DFT results

| Compound | Symmetry | Case | Method | Result | expt. |
|---|---|---|---|---|---|
| triclinic Ac2MnFeO6 | P-1, #2 | transition: Curie | PBE+U linear response | θ_CW (linear response) 582 K; spin-wave bandwidth (linear response) 179 meV; spin wave stiffness coefficient calculated by the linear-response method 214 meV Å² | - |
| spinel CdCr2S4 | - | transition: Curie | PBE linear response | θ_CW (linear response) 190 K | Curie-Weiss temperature = 155 K (from the magnetic susceptibility, on a single crystal) |
| cubic Ba2CrOsO6 | Fm-3m, #225 | transition: Curie | PBE+U linear response | θ_CW (linear response) -855 K; spin-wave bandwidth (linear response) 143 meV | - |
| rhombohedral CuFeF6 | R-3, #148 | transition: Curie | PBE+U linear response | θ_CW (linear response) -417 K; spin-wave bandwidth (linear response) 250 meV; spin wave stiffness coefficient calculated by the linear-response method 671 meV Å² | - |
| tetragonal K2NiPtF6 | P4/m, #83 | transition: Néel | PBE linear response | θ_CW (linear response) -687 K; spin-wave bandwidth (linear response) 352 meV; spin-wave velocity v_sw from linear-response theory 100.1 km s⁻¹ | - |
| monoclinic WMo(PO4)2 | Cm, #8 | - | r2SCAN linear response | θ_CW (linear response) -899 K | - |
| K2Ra2V3F12 | P3m1 | transition: Curie | r2SCAN linear response | θ_CW (linear response) -584 K; spin-wave bandwidth (linear response) 63 meV | - |
| Pb3W2Tc2O13 | P1 | transition: Néel | r2SCAN linear response | θ_CW (linear response) -271 K | - |
| tetragonal ZrMn2Si2 | I4/mmm, #139 | transition: Curie | PBE linear response | θ_CW (linear response) 629 K; spin-wave bandwidth (linear response) 245 meV | - |
| monoclinic MnO | Pm, #6 | transition: Néel | r2SCAN linear response | θ_CW (linear response) -1207 K | MnO (fcc, Fm-3m): Curie-Weiss temperature = -610 K |
| cubic CsRbPd2F6 | Fm-3m, #225 | transition: Néel | r2SCAN linear response | θ_CW (linear response) -1003 K; spin-wave bandwidth (linear response) 366 meV; spin-wave velocity v_sw from linear-response theory 138.9 km s⁻¹ | - |
| alpha-FeF3 | - | transition: Néel | PBE+U linear response | θ_CW (linear response) -533 K; spin-wave bandwidth (linear response) 61 meV; spin-wave velocity v_sw from linear-response theory 20.6 km s⁻¹ | Curie-Weiss temperature = -610 K (crystalline) |
| TiCl2 | R-3m | transition: Néel | r2SCAN linear response | θ_CW (linear response) -275 K | - |
| Mn4WN5 | I-4 | transition: Néel | r2SCAN linear response | θ_CW (linear response) -1152 K; spin-wave bandwidth (linear response) 105 meV; spin-wave velocity v_sw from linear-response theory 33.0 km s⁻¹ | - |
| tetragonal ThMnAsN | P4/nmm, #129 | transition: Néel | PBE linear response | θ_CW (linear response) -3181 K | - |
| MnCoSi | P-62m | transition: Curie | r2SCAN linear response | θ_CW (linear response) 1216 K; spin-wave bandwidth (linear response) 822 meV | - |
| Li2MnSiO4 | P1 | transition: Curie | r2SCAN linear response | θ_CW (linear response) -242 K | - |
| MnVO3-I | - | transition: Néel | PBE+U linear response | θ_CW (linear response) -111 K | Curie-Weiss temperature = -430 K (ilmenite type (MnVO3 I), Curie-Weiss fit above 100 K, sample not entirely pure) |
| orthorhombic CuFe3Cr2S8 | Imm2, #44 | - | r2SCAN linear response | θ_CW (linear response) -924 K | - |
| cubic Cs2NaWCl6 | Fm-3m, #225 | transition: Néel | r2SCAN linear response | θ_CW (linear response) -41 K; spin-wave bandwidth (linear response) 5 meV; spin-wave velocity v_sw from linear-response theory 3.7 km s⁻¹ | - |
| α-MnAs | - | transition: Curie | PBE linear response | θ_CW (linear response) 733 K; spin-wave bandwidth (linear response) 242 meV | Curie-Weiss temperature = 293 K (NiAs type, magnetic susceptibility) |
| orthorhombic Li3CrMnP2 | Pccm, #49 | transition: Néel | r2SCAN linear response | θ_CW (linear response) -2984 K | - |
| CsV2HS2 | P4/mmm | transition: Néel | r2SCAN linear response | θ_CW (linear response) -1323 K; spin-wave bandwidth (linear response) 403 meV; spin-wave velocity v_sw from linear-response theory 112.2 km s⁻¹ | - |
| tetragonal KBaFe2O6 | P4/mmm, #123 | transition: Curie | r2SCAN linear response | θ_CW (linear response) 931 K; spin-wave bandwidth (linear response) 235 meV | - |
| Fe3Ni | Fm-3m | transition: Curie | PBE linear response | θ_CW (linear response) 1287 K; spin-wave bandwidth (linear response) 651 meV | - |
| monoclinic CaMnAs2 | P21/m, #11 | - | r2SCAN linear response | θ_CW (linear response) -2766 K | - |
| monoclinic CsReCl4 | C2/c, #15 | transition: Néel | r2SCAN linear response | θ_CW (linear response) -427 K; spin-wave bandwidth (linear response) 59 meV; spin-wave velocity v_sw from linear-response theory 33.4 km s⁻¹ | - |
| monoclinic AgIr(PO4)2 | C2/m, #12 | - | r2SCAN linear response | θ_CW (linear response) -12 K | - |
| orthorhombic Cs3Mn2Fe4As6 | Immm, #71 | transition: Néel | r2SCAN linear response | θ_CW (linear response) -2597 K; spin-wave bandwidth (linear response) 237 meV; spin-wave velocity v_sw from linear-response theory 58.9 km s⁻¹ | - |
| cubic Cs2NaFeF6 | Fm-3m, #225 | transition: Néel | r2SCAN linear response | θ_CW (linear response) -4 K | - |
| tetragonal CoMnSe2 | P-4m2, #115 | transition: Néel | r2SCAN linear response | θ_CW (linear response) -780 K | - |
| orthorhombic LaMnGe2 | Cmcm, #63 | transition: Néel | PBE linear response | θ_CW (linear response) 434 K | - |